| Crystal | Space group | Theory | Bulk modulus B [GPa] | measured |
|---|---|---|---|---|
| magnesium gallium oxide | P2₁3, no. 198 | DFT (r2SCAN) | 187 | MgGa2O4 (spinel, Fd-3m): bulk modulus 192 GPa (single crystal, 298 K, derived from measured elastic stiffnesses) |
| Ca₂(O₂)F₂ | C2/m, no. 12 | r2SCAN+rVV10 | 98 | - |
| ZrSnO₄ | Cmmm, no. 65 | DFT-PBEsol | 199 | - |
| PbPoTe | Fmmm, no. 69 | r2SCAN+rVV10 | 41 | - |
| gold monoselenide | P2₁/c, no. 14 | r2SCAN+D4 | 41 | - |
| Ti3N5 | P4/mmm | DFT (r2SCAN) | 203 | - |
| NbV2 | Fd-3m | DFT-PBEsol | 199 | - |
| scheelite-type YVO4 | I41/a | r2SCAN+rVV10 | 160 | bulk modulus 138 GPa (powder, high-pressure XRD) |
| K₃Pb₅ThF₁₇ | P1, no. 1 | DFT (r2SCAN) | 44 | - |
| YGeSiH₄BrF₂ | P2/m, no. 10 | DFT (r2SCAN) | 15 | - |
| PbSbTe | P3m1, no. 156 | r2SCAN+rVV10 | 35 | - |
| La₂YGa₂Al₃O₁₂ | I4₁/acd, no. 142 | DFT (r2SCAN) | 172 | - |
| CoRhAl₆ | P31m, no. 157 | DFT (r2SCAN) | 137 | - |
| Mg₂Zr₂(TeO₆)(BO₃)₂ | C2, no. 5 | DFT (r2SCAN) | 165 | - |
| LaSeS | P4bm, no. 100 | DFT (r2SCAN) | 72 | - |
| Mg₉Ag₆Sb₈ | F-43m, no. 216 | DFT (r2SCAN) | 50 | - |
| Be4AlSbTe4 | R3m | r2SCAN+rVV10 | 58 | - |
| Ta₅B₁₂ | R-3m, no. 166 | DFT (r2SCAN) | 291 | - |
| In₂AsTe | R-3m, no. 166 | r2SCAN+rVV10 | 64 | - |
| ordered Ga₀.₇₅Al₀.₂₅N | Pmn2₁, no. 31 | DFT (r2SCAN) | 201 | - |
| CaZn₂Al₂Ge₂ | P-6m2, no. 187 | DFT (r2SCAN) | 63 | - |
| TiNbO₄ | I4₁md, no. 109 | DFT (r2SCAN) | 228 | - |
| Fe₇Ga₅Al₁₉ | R3, no. 146 | DFT (r2SCAN) | 134 | - |
| K₄Cu₆O₅ | P-62c, no. 190 | r2SCAN+U | 32 | - |